## monoclinic Mg$_2$Cd$_2$STe$_3$ in Cm, -3.6% biaxial strain in the (001) plane
DFT-HSE06 results
calculated band gap: 1.9 eV

## cubic In$_4$Bi$_3$P in P-43m
DFT-HSE06 results
calculated band gap: 0.0 eV

## tetragonal Sr$_3$Sc$_2$Cu$_2$O$_5$Se$_2$ in I4/mmm
DFT-HSE06 results
calculated band gap: 2.7 eV
experiment: band gap 2.9 eV

## monoclinic Pb$_2$Ge$_3$ in C2/m, on the lattice of Sn2Ge3
DFT-HSE06 results
calculated band gap: 0.0 eV

## monoclinic AuSbO$_2$ in P2$_1$/m
DFT (LDA) results
calculated band gap: 1.0 eV

## tetragonal La$_3$FeSn in P4mm
DFT-HSE06 results
calculated band gap: 0.0 eV

## Sn2HfSiO8 in C2/m
mTASK results
calculated band gap: 4.3 eV

## monoclinic Pb$_2$TeBr$_2$ in C2/m
rVV10 results
calculated band gap: 1.5 eV

## cubic TiOs$_2$Pb in Fm-3m
DFT-r2SCAN results
calculated band gap: 0.0 eV

## monoclinic Ti$_2$MoAl$_2$ in C2/m
HSEsol results
calculated band gap: 0.0 eV

## tetragonal Al$_3$BP$_4$ in P-4m2, on the lattice of Ga3BP4
DD-RSH-CAM results
calculated band gap: 1.8 eV

## orthorhombic SrCu$_3$O$_4$ in Cmmm, -0.5% uniaxial strain along [010]
DFT-HSE06 results
remark: doubtful
calculated band gap: 2.7 eV